Calculated properties

CsLiNb2S6 [R32]; PBE0@PBE (remark: doubtful: the gap is so narrow that the bands may be crossed or inverted); theoretical direct band gap 0.030 eV
ZrPdSn [No. 216]; GW (G0W0 from PBE); theoretical direct band gap 1.587 eV
CrMoO5 [P4/n]; PBE+U; heat of formation -1.93 eV/atom
YSc4N5 [R-3m], -1.6% biaxial strain in the (10-10) plane; DFT-PBEsol; strain energy per atom 9.290 meV atom⁻¹; average in-plane stress (σxx + σyy)/2 (tensile > 0) -7.808 GPa
ZrPtS4 [P2/m]; PBE+D3(BJ); hole effective mass (harmonic mean over directions) 0.531 m_0
GaAlN2 [No. 156], under biaxial strain of +1.6% in the (0001) plane; GLLB-SC; hole effective mass (harmonic mean over directions) 0.562 m_0
pyrite iron(II) disulfide; DFT-r2SCAN; ν (Hill average) 0.145; polycrystalline longitudinal sound velocity 8.309 km/s; transverse elastic wave velocity in the polycrystal 5.353 km/s; Debye temperature ΘD from the average sound velocity 741.2 K; vs measured: Poisson's ratio 0.137 (pyrite), longitudinal speed of sound 8000 m/s (pyrite, average for the mineral), transverse speed of sound 5.05 km/s (pyrite, mean value for mineral), Debye temperature 645 K (from Debye-type fit to thermal expansion)
Li2HfWO6 [R3]; SevenNet-0 (machine-learned potential); volume 11.1 A^3/atom
TaWMoAsP2 [No. 8]; WC; density of states within about 0.4 eV of the Fermi energy 0.412 states/eV per atom
cuprite (copper(I) oxide), +3% [001]/[110] shear strain; PET-OMat-S (machine-learned potential) (remark: without LO-TO splitting); ω_max(Γ) 629 1/cm; vs measured: unstrained Cu2O (cuprite, Pn-3m): highest zone-centre phonon 605 cm⁻¹ (single crystal, infrared reflectance with Kramers-Kronig transformation)
vanadium ditelluride (VTe2), ultrathin sheet; DFT-PBE; CBM depth below vacuum 4.85 eV
vacancy-ordered double perovskite cesium tin(IV) chloride; DFT (LDA); theoretical direct band gap 2.223 eV; vs measured: optical gap 3.97 eV (cubic vacancy-ordered double perovskite, powder, UV-visible reflectance/absorption)
SbGa2As3 [No. 156]; DFT (LDA); heat of formation -0.01 eV/atom
SnSi3Ge4 [Amm2], +2.4% biaxial strain in the (010) plane; DFT-PBE; volume 24.8 A^3/atom
MgCd2ZnTe4 [No. 6], under 6 GPa pressure; PBE0@PBE; theoretical direct band gap 2.845 eV
BaNbO3 [No. 221], under 20 GPa pressure; PBEsol+SOC; density of states within about 0.2 eV of the Fermi energy 0.218 states/eV per atom
Ba2SnPbO6 [No. 123], under 5 GPa pressure; HSEsol (remark: doubtful: the step to a band edge, which was taken from another method's bands, may not hold here); theoretical direct band gap 1.559 eV
Ba2NbSnO6 [I4/m]; DFT-r2SCAN; lattice parameter a 5.926 angstrom; lattice constant c 8.464 angstrom; density ρ 6.505 g cm⁻³; average nearest-neighbor distance ⟨dNN⟩ 2.183 angstrom
BaFCl [No. 129], cell parameters taken from SrFCl; DFT-r2SCAN; average nearest-neighbor distance ⟨dNN⟩ 2.701 angstrom; average distance from the Ba site to its 4 nearest neighbors 2.543 angstrom
In5ScN6 [No. 146], cell parameters taken from In5AlN6; DFT-PBEsol; hole effective mass (harmonic mean over directions) 0.349 m_0
Mg2Zn3O5 [No. 166], uniaxial [11-20] strain of +2%; rigid-ion Morse (force field); volume 9.3 A^3/atom
ThAs2 [P4/nmm]; r2SCAN+SOC; density of states within about 0.2 eV of the Fermi energy 0.329 states/eV per atom
antifluorite magnesium plumbide, under 2 GPa pressure; EAM (force field); volume 28.9 A^3/atom; vs measured: Mg2Pb (Fm-3m) at ambient pressure: volume 26.38 Å³/atom (293 K, diffraction)
NaCl-type sodium iodide; revPBE; hole effective mass (harmonic mean over directions) 0.934 m_0